Simulation summary

Calculations on orthorhombic ditantalum pentoxide in No. 59 with r²SCAN (remark: doubtful: two programs disagree under PBEsol) yield a static dielectric constant ε_0 of 39.4. Experimentally, Ta2O5 (phase not stated) has a static permittivity of 24 (approximate value).

With GGA-PBEsol, we obtain for tetragonal PtLaNAs in No. 129 (remark: without LO-TO splitting) an ω_max(Γ) of 654 cm-1.

With GGA-PBEsol, we obtain for half-Heusler SnPdZr (under biaxial strain of -1% in the (111) plane) an atomic volume of 20.7 A^3/atom. As measured, unstrained SnPdZr (F-43m) has a volume of 21.05 Å³/atom (diffraction).

With HSE, we obtain for orthorhombic Ag2GeS2Te in No. 36 (under +1.5% shear between [010] and [001]) a lowest zone-center optical phonon frequency (negative if imaginary) of 29.58 cm-1.